| formula | symmetry | system | lab value | functional | remark | result |
|---|---|---|---|---|---|---|
| InPdY | P-62m | - | - | DFT (r2SCAN) | - | phonon cutoff frequency 188 cm^-1; first moment of the normalized phonon density of states 114 cm^-1; equivalent Debye temperature for the first phonon frequency moment 219 K; maximum phonon gap 0 cm^-1; energy of zero-point lattice vibrations 21.2 meV/atom; cv at 298 K 0.235 J/g·K |
| ZnMnSe2O8 | I-4m2 | - | - | r2SCAN+U | - | magnetic moment 0.00 μB per atom |
| MoHfP | P-62m | - | - | DFT (r2SCAN) | - | superconducting transition temperature for μ* = 0.10 0.00 K; superconducting transition temperature for μ* = 0.16 0.00 K |
| Nb4CoSi | P4/mcc | - | - | DFT (r2SCAN) | - | ħω_ph at 50% of cumulative ρ(77 K) 16 meV |
| LiYF4 | I41/a | - | refractive index = 1.448 (at 1053 nm) | hybrid DFT (HSE06) | - | ion-clamped dielectric constant 2.18; index of refraction 1.48; linear birefringence 0.027; reflectance in the transparent region below the gap 0.037; electronic polarizability 4.80 Å³ per formula unit |
| PdSe | P42/m | - | - | DFT (r2SCAN) | - | vibrational free energy at 50 K 30 meV/atom; vibrational free energy at 100 K 26 meV/atom; vibrational free energy at 200 K 6 meV/atom; vibrational free energy at 298 K -24 meV/atom; vibrational free energy at 600 K -161 meV/atom; vibrational free energy at 1000 K -402 meV/atom |
| ZnMoO4 | P21/c | - | ZnMoO4 (P-1): static permittivity = 8.67 (ceramic, microwave frequency) | DFT (r2SCAN) | - | static dielectric constant 8.8 |
| LaNbO4 | Cmc21 | - | LaNbO4 (C2/c): highest zone-centre phonon = 803 cm⁻¹ (at room temperature, by Raman spectroscopy, on a polycrystal) | DFT (r2SCAN) | without LO-TO splitting | maximum zone-center phonon frequency (no LO-TO splitting) 803 cm^-1 |
| MoSr3O6 | P21/c | p-type carriers | - | r2SCAN + spin-orbit coupling | The holes are so heavy that they may hop rather than move in bands, which the calculation assumes | thermopower S with 1e+18 carriers/cm³ at 600 K 815 μV K⁻¹; thermopower S with 1e+19 carriers/cm³ at 600 K 616 μV K⁻¹; thermopower S with 1e+20 carriers/cm³ at 600 K 418 μV K⁻¹; thermopower S with 1e+21 carriers/cm³ at 600 K 217 μV K⁻¹ |
| Ca2SrS3 | P-3m1 | - | - | DFT (r2SCAN) | - | u_rms,∥c(Sr, 298 K) 0.089 Å; rms displacement of Sr perpendicular to c at 298 K 0.087 Å; u_rms,∥c(Ca, 298 K) 0.090 Å; rms displacement of Ca perpendicular to c at 298 K 0.092 Å; u_rms,∥c(S, 298 K) 0.088 Å; rms displacement of S perpendicular to c at 298 K 0.089 Å |
| low-temperature phase MnBi | P63/mmc | - | - | DFT (r2SCAN) | - | u_rms,∥c(Mn, 298 K) 0.099 Å; rms displacement of Mn perpendicular to c at 298 K 0.112 Å; u_rms,∥c(Bi, 298 K) 0.110 Å; rms displacement of Bi perpendicular to c at 298 K 0.098 Å |
| MoO3 | Cmcm | - | MoO3 (Pnma): electronic permittivity = 5 (300 K, average over directions) | r2SCAN+rVV10 and r2SCAN | - | average high-frequency dielectric constant ε∞ 7.31 |
| PtRhMg4Si2 | P-6m2 | - | - | DFT (r2SCAN) | - | intrinsic resistivity at 300 K 8.0 μΩ-cm |
| Sc3AsTe3 | P21/m | - | - | r2SCAN + spin-orbit coupling | The undoped crystal's own electrons and holes change the coefficient by 10 μV/K or more up to 10²⁰ per cm³ at 300 K, up to 10²¹ at 600 K and up to 10²¹ at 900 K, and the second set's often at heavier doping and lower temperature too. Those values, of which some even have their sign reversed, hang on the overlap, and on giving electrons and holes the same relaxation time. r2SCAN can close a real gap | electrical conductivity per relaxation time σ/τ of the undoped material in its most conductive direction at 300 K 47 ×10¹⁸ per Ω m s; electrical conductivity per relaxation time σ/τ of the undoped material in its most conductive direction at 600 K 54 ×10¹⁸ per Ω m s; electrical conductivity per relaxation time σ/τ of the undoped material in its most conductive direction at 900 K 62 ×10¹⁸ per Ω m s; second-highest principal conductivity over scattering time at 300 K without doping 36 ×10¹⁸ per Ω m s; second-highest principal conductivity over scattering time at 600 K without doping 40 ×10¹⁸ per Ω m s; second-highest principal conductivity over scattering time at 900 K without doping 43 ×10¹⁸ per Ω m s |
| ZnCdTe2 | P-4m2 | negative charge carriers (e⁻) | - | PBEsol on HSE06 bands + spin-orbit coupling | - | drift mobility μa along a at T = 300 K 1300 cm² V⁻¹ s⁻¹; μ_drift (∥ c, 300 K) 1200 cm² V⁻¹ s⁻¹ |
| Ba2CrNbO6 | P63/mmc | at 300 K | - | r2SCAN+U | - | median mean free path Λ of thermal energy carriers 78 nm; median vg (heat carriers) 3.2 km s⁻¹; median τph (heat carriers) 16 ps |
| Nb2Bi2SrO9 | Cmc21 | - | - | DFT (r2SCAN) | - | maximum Pockels coefficient r_max 24.7 pm/V; max. electro-optic FOM (n³r) 313 pm/V; maximum n³r/ε with ε along the applied field 6.23 pm/V |
| K2OsO6H4 | I4/mmm | - | - | DFT (r2SCAN) | has imaginary modes; without LO-TO splitting | maximum zone-center phonon frequency (no LO-TO splitting) 3846 cm^-1 |
| TiHf7O16 | P1 | - | - | hybrid DFT (HSE06) | - | ion-clamped dielectric constant 4.60; index of refraction 2.15; linear birefringence 0.055; reflectance in the transparent region below the gap 0.133; electronic polarizability 34.4 Å³ per formula unit |
| Zn2Rh4ZrMg | P4/mmm | - | - | DFT (r2SCAN) | - | superconducting transition temperature for μ* = 0.10 0.00 K; superconducting transition temperature for μ* = 0.16 0.00 K |
| CeAsO4 | P21/c | - | - | r2SCAN+U | - | square root of the per-axis mean-square displacement (MSD) of Ce at 0 K 0.034 Å; square root of the per-axis mean-square displacement (MSD) of As at 0 K 0.035 Å; square root of the per-axis mean-square displacement (MSD) of O at 0 K 0.061 Å |
| Y4Al2O9 | P21/c | at 300 K | - | DFT (r2SCAN) | - | lattice component of thermal conductivity (κl) 2.2 W/m·K; isotope-pure lattice thermal conductivity (LTC) 2.2 W/m·K; phonon thermal conductivity κph in grains of size 100 nm 1.8 W/m·K; phononic thermal diffusivity 0.96 mm²/s; isochoric heat capacity per unit volume 2.29 MJ/(m³ K); heat-capacity-weighted relative anharmonic linewidth (% of phonon frequency) 3.1 |
| NbGaO4 | P2/c | T/K = 600 | - | DFT (r2SCAN) | - | wavenumber below which modes carry 50% of the heat in a polycrystal with 100 nm grains 105 cm^-1; wavenumber below which modes carry 90% of the heat in a polycrystal with 100 nm grains 369 cm^-1 |
| LuTa7O19 | P-6c2 | - | - | DFT (r2SCAN) | - | averaged Lu self-IFC 126 N/m; averaged Ta self-IFC 498 N/m; averaged O self-IFC 249 N/m |
| Sr2Bi2O2S3 | C2/m | holes | - | HSE06 + spin-orbit coupling | - | thermopower S with 1e+18 carriers/cm³ at 300 K 436 μV K⁻¹; thermopower S with 1e+19 carriers/cm³ at 300 K 243 μV K⁻¹; thermopower S with 1e+20 carriers/cm³ at 300 K 97 μV K⁻¹; thermopower S with 1e+21 carriers/cm³ at 300 K 38 μV K⁻¹ |
| ZnB2S4O16 | P21/c | - | - | DFT (r2SCAN) | without LO-TO splitting | maximum zone-center phonon frequency (no LO-TO splitting) 1401 cm^-1 |
| CdTbCsTe3 | Cmcm | - | - | r2SCAN+rVV10 | - | vibrational free energy at 50 K 14 meV/atom; vibrational free energy at 100 K 5 meV/atom; vibrational free energy at 200 K -28 meV/atom; vibrational free energy at 298 K -74 meV/atom; vibrational free energy at 600 K -258 meV/atom; vibrational free energy at 1000 K -563 meV/atom |
| scheelite-type BiLiF4 | - | T/K = 300 | - | DFT (r2SCAN) | - | wavenumber below which modes carry 50% of the heat in a polycrystal with 100 nm grains 43 cm^-1; wavenumber below which modes carry 90% of the heat in a polycrystal with 100 nm grains 258 cm^-1 |
| Ca2NI | P63/mmc | negative charge carriers (e⁻) | - | r2SCAN + spin-orbit coupling | - | thermopower S with 1e+18 carriers/cm³ at 300 K -560 μV K⁻¹; thermopower S with 1e+19 carriers/cm³ at 300 K -363 μV K⁻¹; thermopower S with 1e+20 carriers/cm³ at 300 K -177 μV K⁻¹; thermopower S with 1e+21 carriers/cm³ at 300 K -51 μV K⁻¹ |
| SnGaCuS4 | I-4 | - | - | DFT (r2SCAN) | - | maximum Pockels coefficient r_max 4.12 pm/V; max. electro-optic FOM (n³r) 80.5 pm/V; maximum n³r/ε with ε along the applied field 7.95 pm/V |
| PrCsS2 | R-3m | p-type carriers | - | r2SCAN + spin-orbit coupling | - | thermopower S with 1e+18 carriers/cm³ at 300 K 543 μV K⁻¹; thermopower S with 1e+19 carriers/cm³ at 300 K 350 μV K⁻¹; thermopower S with 1e+20 carriers/cm³ at 300 K 187 μV K⁻¹; thermopower S with 1e+21 carriers/cm³ at 300 K 99 μV K⁻¹ |
| rhombohedral NbKO3 | - | negative charge carriers (e⁻) | - | HSE06 + spin-orbit coupling | - | thermopower S with 1e+18 carriers/cm³ at 600 K -701 μV K⁻¹; thermopower S with 1e+19 carriers/cm³ at 600 K -503 μV K⁻¹; thermopower S with 1e+20 carriers/cm³ at 600 K -310 μV K⁻¹; thermopower S with 1e+21 carriers/cm³ at 600 K -145 μV K⁻¹ |